DFT results

compound, space group, system, method, remark, result, measured
GaInO₃, R3c, "(112̄0) surface, 7.9 Å thin film", WC, -, calculated electronic band gap 1.4 eV, "bulk GaInO3 (β-Ga2O3 type, C2/m): band gap = 3.3 eV (approximate)"
HgZn₂SeTe₂, Cm, "neutral Se antisite on the Hg site (SeHg), +4.5% biaxial strain in the (101̄0) plane of the ordered structure, 24-atom supercell", DFT (PBEsol), -, calculated energy gap between occupied and unoccupied states 0.140 eV, -
Hf2TiN3, I4/mmm, "(001) surface, 13.5 Å film", DFT (PBEsol), -, workfunction 2.5 eV, -
ScSbSe₂Te, R3m, "2D form, 3 ML", PBE+D3(BJ), -, mean nearest-neighbor separation 2.798 Å; vertical height h between the lowest and highest atoms 25.98 Å; average interlayer spacing 9.597 Å, -
TiVGe₂Si₂, F222, -, DFT (PBEsol), -, lattice constant a 4.767 Å; b-axis length 8.232 Å; lattice parameter c 8.534 Å; crystal density 5.955 g cm⁻³; mean nearest-neighbor separation 2.533 Å; mean bond length at the V site for 10-fold coordination 2.667 Å, -
ScCuS₂, P3m1, "(112̄0) surface, 9.4 Å thin film", HSE06 hybrid DFT, -, calculated Eg (direct) 2.227 eV, bulk ScCuS2 (P3m1): smallest direct gap = 2.3 eV (optical absorption)
Ga₃As₂P, I4̄m2, "(100) surface, 6.0 Å thin film", r2SCAN meta-GGA, -, mean nearest-neighbor separation 2.395 Å; slab thickness between the outermost nuclei 4.467 Å; shortest interatomic contact 2.346 Å, -
K4HfCS6, Imm2, "(010) surface, 17.0 Å film", r2SCAN meta-GGA, -, surface energy σ 0.3 J/m2, -
AlSc₂N₃, Immm, "(001) surface, 4.6 Å thin film", DFT (PBE), -, workfunction 3.2 eV, -
L12 Fe₃Ni, Pm3̄m, -, DFT (PBE), doubtful: it includes the strain energy of another functional's geometry, alloy formation energy referenced to the Fm3̄m phases of iron and nickel -48.83 meV/atom, -
CoPtNiAl3, Amm2, "(010) surface, 6.2 Å film", DFT (PBEsol), -, mean nearest-neighbor separation 2.467 Å; slab thickness between the outermost nuclei 4.401 Å; shortest interatomic contact 2.411 Å, -
MgHgS2, R3m, -, HSE06@PBE, -, calculated maximum bandgap in the neighbourhood of the Fermi energy 1.710 eV; calculated energy gap between occupied and unoccupied states 1.710 eV, -
Cs₂PO₃F, Pnma, -, r2SCAN meta-GGA, -, crystal density 4.132 g cm⁻³; mean nearest-neighbor separation 1.981 Å; lattice constant a 8.338 Å; b-axis length 6.371 Å; lattice parameter c 11.01 Å; mean bond length at the Cs site for 7-fold coordination 3.171 Å, "a = 8.308, b = 6.381, c = 11.036 Å (240 K, diffraction, on the paper's own axes)"
MnP-type CrP, -, "(010) surface, 6.0 Å thin film", r2SCAN meta-GGA, doubtful, N(E) within ~0.2 eV of EF 0.927 states/eV per atom, -
In2GaAs3, P3m1, "(11-20) surface, 6.3 Å film", HSEsol, -, VBM depth below vacuum 5.4 eV, -
Zn₂Al₃CrS₈, R3̄m, -, PET-OMat-S (machine-learned potential), -, V/N 18 Å3/atom, -
In2AlN3, Cmc21, "(100) surface, 5.1 Å film", DFT (PBEsol), -, VBM depth below vacuum 4.9 eV, -
BiSbTe₃, -, 2D form, DFT (PBEsol), -, EA 4.4 eV, -
MgCd2SeTe2, P3m1, "(11-20) surface, 8.9 Å film", DFT-LDA, doubtful: it includes the strain energy of another functional's geometry, surface energy σ 0.4 J/m2, -
Ti2SiGe, Pmn21, "(100) surface, 5.5 Å film", MACE-MPA-0 (machine-learned potential), -, surface energy σ 1.7 J/m2, -
HfTiSi₄, P1̄, "neutral O interstitial (Oᵢ), 36-atom supercell, referenced to the pure elements", DFT (PBE), doubtful: it includes the strain energy of another functional's geometry, formation enthalpy -0.6 eV, -
CrFeSb₂, P3̄m1, "(101̄0) surface, 6.8 Å thin film", DFT (PBEsol), -, mean nearest-neighbor separation 2.541 Å; slab thickness between the outermost nuclei 5.568 Å; shortest interatomic contact 2.538 Å, -
GaAl₇N₈, Cmmm, "substitutional Cd on the Al site (CdAl) (site 1 of 4), on 1 of 14 sublattice sites", r2SCAN meta-GGA, doubtful: it includes the strain energy of another functional's geometry, substitutional energy 7.2 eV, -
InGaSe2, P63mc, -, rSCAN, doubtful: it includes the strain energy of another functional's geometry, formation energy per atom -0.6 eV/atom, -
MgCdZn₂O₄, Amm2, "substitutional Ga on the Cd site (GaCd), on 1 of 4 sublattice sites", MS2, -, calculated maximum bandgap in the neighbourhood of the Fermi energy 0.988 eV; calculated energy gap between occupied and unoccupied states 0.000 eV, -
TaW, Cmmm, "(010) surface, 18.5 Å film", DFT (PBE), -, surface energy σ 2.7 J/m2, -
In₃AlO₆, R3, "substitutional Hg on the In site (HgIn) (site 3 of 3), on 1 of 12 sublattice sites", BLYP, doubtful: it includes the strain energy of another functional's geometry, substitutional energy 4.8 eV, -
Sc₂InGaO₆, P3̄m1, "(101̄0) surface, 8.7 Å thin film", HSE06 hybrid DFT, -, VBM depth below vacuum 6.8 eV, -
TaNbAsP, Imm2, "(100) surface, 10.1 Å thin film", revPBE, -, workfunction 4.6 eV, -
GeSn₄SiN₈, Pm, -, MACE-MPA-0 (machine-learned potential), -, shear modulus (VRH average) 38.58 GPa; aggregate Young's modulus Y (VRH) 106.0 GPa; max. Γ phonon freq. (computed cell) 811.3 cm-1; formation energy referenced to the Pm phases of GeSi₅N₈ and GeSn₅N₈ 16.90 meV/atom; Poisson's ratio (Voigt–Reuss–Hill average) 0.373; Vickers hardness (empirical model) 5.826 GPa, -
In4AlGaN6, Cm, "neutral In vacancy (site 1 of 4), 36-atom cell, from the pure elements", r2SCAN meta-GGA, doubtful: it includes the strain energy of another functional's geometry, formation enthalpy 6.1 eV, -
Ag2HgSiTe4, I-42m, "(100) surface, 15.5 Å film", vdW-DF-cx, -, VBM depth below vacuum 5.3 eV, -